{"compound": "PbHgSSe", "space_group": "P-6m2", "method": "PBE+D3(BJ)", "atomic volume [Å3/atom]": 31.7}
{"compound": "In4N3F3", "space_group": "C2", "method": "PET-MAD-S 1.6 (machine-learned potential)", "remark": "without LO-TO splitting", "highest Γ-point phonon frequency [1/cm]": 655}
{"compound": "Zr3Co3Ge2Si", "space_group": "#189", "method": "PET-OMat-S (machine-learned potential)", "formation energy [eV atom⁻¹]": -0.71}
{"compound": "Ba2Au2CS", "space_group": "#187", "method": "PET-MAD-S 1.6 (machine-learned potential)", "formation energy [eV atom⁻¹]": -0.31}
{"compound": "ordered Mg0.6Zn0.4S0.6Se0.4", "space_group": "#160", "method": "DFT (LDA)", "calculated band gap Eg [eV]": 2.05}
{"compound": "RhO2", "space_group": "#225", "method": "DFT-PBEsol", "DOS within ~0.2 eV of EF [states/eV per atom]": 0.463, "⟨vF⟩ [10⁵ m/s]": 4.567}
{"compound": "Ge2BiSbTe5", "space_group": "#160", "system": "(0001) in-plane biaxial strain of -1.5%", "method": "rev-vdW-DF2", "out-of-plane strain normal to (0001) [%]": 1.254}
{"compound": "InGaAlSb3", "space_group": "#1", "system": "ordered Cm structure", "method": "PET-OMAD-S (machine-learned potential)", "atomic volume [Å3/atom]": 30.7}
{"compound": "ZrTaNbN3", "space_group": "#38", "method": "PET-OMat-S (machine-learned potential)", "G_VRH [GPa]": 152.2, "E_VRH [GPa]": 389.9}
{"compound": "fluorite-type Al2Cu", "system": "(001) in-plane biaxial strain of +1.5%", "method": "DFT-PBEsol", "DOS within ~0.2 eV of EF [states/eV per atom]": 0.284, "⟨vF⟩ [10⁵ m/s]": 11.24, "energy difference ΔE with respect to the unstrained lattice [meV per atom]": 3.305, "average in-plane normal stress (+ tensile, − compressive) [GPa]": 2.581}
{"compound": "Mn3CoSi4", "space_group": "#146", "method": "PET-OMat-S (machine-learned potential)", "bulk elastic modulus [GPa]": 167}
{"compound": "KFeSSe", "space_group": "#9", "method": "MACE-MPA-0 (machine-learned potential)", "remark": "not the ground state; without LO-TO splitting", "highest Γ-point phonon frequency [1/cm]": 373}
{"compound": "cubic K2SiF6", "method": "DFT-PBE", "remark": "without LO-TO splitting", "highest Γ-point phonon frequency [1/cm]": 698, "experiment": "highest zone-centre phonon 722 cm⁻¹ (cubic, powder, infrared and INS)"}
{"compound": "HfWO5", "space_group": "#5", "system": "biaxially strained by +3.6% in the (100) plane, cell otherwise fixed", "method": "SCAN", "electron effective mass [m_0]": 2.23}
{"compound": "ordered W0.375Mo0.625N", "space_group": "#187", "system": "4 GPa", "method": "DFT-r2SCAN", "atomic volume [Å3/atom]": 10.0}
{"compound": "GeSi2O6", "space_group": "#5", "system": "+2.4% [100] uniaxial strain", "method": "DFT-PBE", "energy difference ΔE with respect to the unstrained lattice [meV per atom]": 1.407, "applied uniaxial stress (σ > 0 for tension) [GPa]": 1.553}
{"compound": "KLaTi2O6", "space_group": "#123", "system": "(100) in-plane biaxial strain of -3%", "method": "DFT-PBE", "calculated minimum direct band gap [eV]": 2.052}
{"compound": "Fe2AlB2 MAB phase", "method": "SCAN", "calculated band gap Eg [eV]": 0.00, "experiment": "band gap 0 eV (metallic, no gap)"}
{"compound": "MnFe5", "space_group": "#164", "method": "DFT-PBEsol", "calculated band gap Eg [eV]": 0.00}
{"compound": "ordered W0.5Mo0.5N", "space_group": "#194", "method": "PET-MAD-S 1.6 (machine-learned potential)", "G_VRH [GPa]": 162.7, "E_VRH [GPa]": 414.5, "C11 [GPa]": 495.5, "C12 [GPa]": 200.7, "C13 [GPa]": 188.0, "C33 [GPa]": 618.7}
{"compound": "Ba2BiNbO6", "space_group": "#123", "system": "4 GPa", "method": "DFT (LDA)", "remark": "doubtful", "DOS within ~0.2 eV of EF [states/eV per atom]": 0.128}
{"compound": "BaB6", "space_group": "#221", "method": "PET-MAD-S 1.6 (machine-learned potential)", "atomic volume [Å3/atom]": 11.1, "experiment": "volume 11.11 Å³/atom (diffraction)"}
{"compound": "ordered In0.5GaAl0.5O3", "space_group": "#8", "system": "(001) in-plane biaxial strain of -0.8%", "method": "DFT-PBEsol", "atomic volume [Å3/atom]": 11.1}
{"compound": "ordered Sc0.5Ga0.5N", "space_group": "#166", "system": "+1.5% strain along the [0001] axis, no transverse cell relaxation", "method": "DFT-PBE", "direction-averaged hole mass mh (harmonic mean) [m_0]": 0.598, "energy difference ΔE with respect to the unstrained lattice [meV per atom]": 2.897, "applied uniaxial stress (σ > 0 for tension) [GPa]": 5.972}
{"compound": "BaSi2", "space_group": "P6/mmm", "method": "DFT-PBE", "atomic volume [Å3/atom]": 25.6, "experiment": "volume 26.87 Å³/atom (diffraction)"}
{"compound": "InTe", "space_group": "#58", "method": "DFT-PBE", "G_VRH [GPa]": 12.45, "E_VRH [GPa]": 30.19, "polycrystalline Poisson's ratio ν (Hill average)": 0.213, "longitudinal acoustic velocity (polycrystalline average) [km/s]": 2.389, "shear sound speed (polycrystalline) [km/s]": 1.443, "Debye temperature (elastic) [K]": 147.1, "experiment": "InTe (I4/mcm): Debye temperature 169 K (single crystal, calorimetric, T^3 term of the specific heat)"}
{"compound": "HfNCl", "space_group": "R-3m", "method": "optB88-vdW", "electron effective mass [m_0]": 0.95}
{"compound": "NiPdGe", "space_group": "#129", "system": "lattice fixed to that of IrPdGe", "method": "DFT (LDA)", "DOS within ~0.2 eV of EF [states/eV per atom]": 0.232}
{"compound": "Mg4Ni3", "space_group": "#12", "system": "(001) in-plane biaxial strain of -3%", "method": "DFT-PBEsol", "cell parameter a [Å]": 9.557, "unit-cell edge length b [Å]": 4.083, "unit cell dimension c [Å]": 6.124, "density ρ [g/cm3]": 4.179, "mean nearest-neighbour distance [Å]": 2.473, "shortest Ni–X distance (X in the first shell) [Å]": 2.355}
{"compound": "LiAlTi2O6", "space_group": "#25", "method": "PET-OMAD-S (machine-learned potential)", "atomic volume [Å3/atom]": 12.2}
{"compound": "YSc2N3", "space_group": "#12", "method": "MACE-MPA-0+D3(BJ) (machine-learned potential)", "atomic volume [Å3/atom]": 12.4}
{"compound": "Mg6SeSTe4", "space_group": "#143", "method": "SevenNet-l3i5 (machine-learned potential)", "bulk elastic modulus [GPa]": 35}